According to r2SCAN+rVV10, TiBe (Pm-3m) has an atomic volume of 12.5 Å3/atom.
At the PBEsol level, orthorhombic NiCaGe2 (Cmcm, #63) shows an atomic volume of 17.9 Å3/atom.
At the r2SCAN level, Fe3Zn5 (Cmmm) shows an atomic volume of 12.8 Å3/atom.
According to r2SCAN, C15 ZrV2 (Fd-3m) (no spin) has an atomic volume of 16.4 Å3/atom. Experiment gives ZrV2 (Fd-3m) a volume of 17.01 Å³/atom (diffraction).
According to r2SCANh, tetragonal Zn12Mg3SiSe16 (I-4m2, #119) has an atomic volume of 23.8 Å3/atom.
According to r2SCAN+rVV10, orthorhombic SnKBr3 (Pnma, #62) has an atomic volume of 31.9 Å3/atom.
At the r2SCAN+rVV10 level, trigonal Ge3Te2S (P3m1, #156) shows an atomic volume of 24.8 Å3/atom.
According to r2SCAN, γ-Rh2SrAs2 has an atomic volume of 19.9 Å3/atom.
At the r2SCAN+rVV10 level, orthorhombic SiTeS (I212121, #24) shows an atomic volume of 27.8 Å3/atom.
At the PBEsol level, tetragonal Y2PbO2 (I4/mmm, #139) shows an atomic volume of 20.1 Å3/atom.
According to r2SCAN, trigonal Al35As36P (P-3m1, #164) has an atomic volume of 18.1 Å3/atom.
At the r2SCAN+rVV10 level, orthorhombic SnAu2TeS2 (Imm2, #44) shows an atomic volume of 26.3 Å3/atom.
At the rev-vdW-DF2 level, TaTe5 (Cmcm) shows an atomic volume of 30.8 Å3/atom.
At the r2SCAN level, orthorhombic BeLi2Cl4 (Pnma, #62) shows an atomic volume of 18.8 Å3/atom.
According to r2SCANh, Ba7CaCu16O16 (I-42m) has an atomic volume of 16.0 Å3/atom.
At the r2SCAN level, hexagonal Pb2Rh3Ba (P6/mmm, #191) shows an atomic volume of 22.2 Å3/atom.
According to r2SCAN, LaPd2Sb2 (P4/nmm) has an atomic volume of 23.0 Å3/atom.
According to r2SCAN+rVV10, monoclinic SnZn3Na2P4 (Cm, #8) has an atomic volume of 20.2 Å3/atom.
At the r2SCAN level, Fe7Ni5 (Cmmm) shows an atomic volume of 11.4 Å3/atom.
According to r2SCAN, monoclinic CrBa5N5 (C2/m, #12) has an atomic volume of 24.9 Å3/atom.
At the HSE06 level, cubic Ga8Sb7P (F-43m, #216) shows an atomic volume of 27.8 Å3/atom.
According to r2SCAN, cubic SnEu3O (Pm-3m, #221) has an atomic volume of 25.1 Å3/atom.
According to r2SCAN, orthorhombic Cu2SrSe2 (Pnma, #62) has an atomic volume of 20.4 Å3/atom.
At the HSE06 level, rhombohedral SnMgBi2O6 (R3, #146) shows an atomic volume of 13.5 Å3/atom.